Simulation summary

DFT (LDA) run on TiW2Al (Fm-3m) finished: volume per atom = 14.9 A^3/atom
PET-OMat-S (machine-learned potential) run on RbGaCuN2 (P-4m2), uniaxially strained by +3% along [001] finished: volume per atom = 18.1 A^3/atom
GFN1-xTB (tight binding) run on Si5C4Sn (R3m), at 5 GPa finished: volume per atom = 13.9 A^3/atom
DFT-PBEsol run on Li6BiAsO8 (P2) finished: volume per atom = 9.3 A^3/atom
PBE+D3 run on cubic perovskite LaAlO3, uniaxially strained by -1.5% along [110] finished: volume per atom = 10.8 A^3/atom [experiment: unstrained LaAlO3 (Pm-3m): volume 11.08 Å³/atom (diffraction)]
MACE-MPA-0 (machine-learned potential) run on HfZr3O8 (C2/c) finished: volume per atom = 11.7 A^3/atom
PBE+U run on K2Co2B2O7 (P-31c) finished: volume per atom = 15.0 A^3/atom
MACE-MPA-0 (machine-learned potential) run on Fe2Pt3Ni3 (Cmmm), at p = 20 GPa finished: volume per atom = 12.2 A^3/atom
DFT-PBE run on NiAuSn8 (C222), +1% biaxial strain in the (001) plane finished: volume per atom = 25.7 A^3/atom
DFT-PBEsol run on FeSb2 (Pnnm) finished: volume per atom = 19.3 A^3/atom [experiment: volume 20.32 Å³/atom (diffraction)]
DFT-PBE run on NiCuHg2 (P4/mmm) finished: volume per atom = 16.2 A^3/atom
SevenNet-l3i5 (machine-learned potential) run on AuAg2Sn (Ama2) finished: volume per atom = 19.6 A^3/atom
PET-OMAD-S+D3(BJ) (machine-learned potential) run on ScYAl2N4 (P-42m) finished: volume per atom = 12.8 A^3/atom
rev-vdW-DF2 run on W4Mo (R-3m) finished: volume per atom = 15.9 A^3/atom
GFN1-xTB (tight binding) run on ZrMo2ReS8 (P3m1) (remark: doubtful: it relaxed to a cell whose proportions differ from the given one's by over 8%) finished: volume per atom = 18.4 A^3/atom
DFT-PBE run on Hg2ZnTe3 (C2), +1% biaxial strain in the (001) plane finished: volume per atom = 32.3 A^3/atom
PET-OMat-S (machine-learned potential) run on layered perovskite Sr2RuO4, +2% (100) biaxial strain finished: volume per atom = 14.3 A^3/atom [experiment: unstrained Sr2RuO4 (I4/mmm): volume 13.60 Å³/atom (diffraction)]
PET-MAD-S 1.6 (machine-learned potential) run on Al4PAs3 (Pmm2), +3% biaxial strain in the (001) plane finished: volume per atom = 23.0 A^3/atom
DFT-PBE run on B1 TaC finished: volume per atom = 11.2 A^3/atom [experiment: volume 11.04 Å³/atom (diffraction)]
PET-OMat-S (machine-learned potential) run on HgZn3Se2Te2 (Pmm2), +0.5% biaxial strain in the (001) plane finished: volume per atom = 28.4 A^3/atom
MACE-MPA-0 (machine-learned potential) run on HfMoN2 (P-6m2), at 3 GPa finished: volume per atom = 10.9 A^3/atom
DFT-PBE run on RuSi (P63/mmc), starting from the wurtzite structure finished: volume per atom = 17.1 A^3/atom
optB86b-vdW run on 1T-HfSe2, -3% (0001) biaxial strain finished: volume per atom = 23.7 A^3/atom
MACE-MPA-0 (machine-learned potential) run on Ge3TiO8 (P-43m) finished: volume per atom = 9.3 A^3/atom
DFT-PBEsol run on CaHgOS (P63mc), -1.6% (0001) biaxial strain finished: volume per atom = 19.1 A^3/atom
DFT-PBEsol run on MgSb2 (Amm2) finished: volume per atom = 25.7 A^3/atom
DFT-PBEsol run on Mg3Cu5 (C222), +2% uniaxial strain along [001] finished: volume per atom = 14.0 A^3/atom
PET-OMat-S+D3(BJ) (machine-learned potential) run on Sb2Te3 (Pnma), +2% biaxial strain in the (100) plane finished: volume per atom = 32.4 A^3/atom [experiment: unstrained Sb2Te3 (R-3m): volume 31.97 Å³/atom (302 K, diffraction)]
DFT-PBE run on Hf2Pd (I4/mmm) finished: volume per atom = 19.5 A^3/atom [experiment: volume 19.48 Å³/atom (diffraction)]
DFT-PBE run on TaVCN (R3m) finished: volume per atom = 10.1 A^3/atom
DFT-PBEsol run on In4GaAlSb6 (Cm), uniaxially strained by +3% along [100] finished: volume per atom = 33.0 A^3/atom
Stillinger-Weber (force field) run on Cd2Zn2S3Se (P3m1), uniaxially strained by +1.2% along [1-100] finished: volume per atom = 23.0 A^3/atom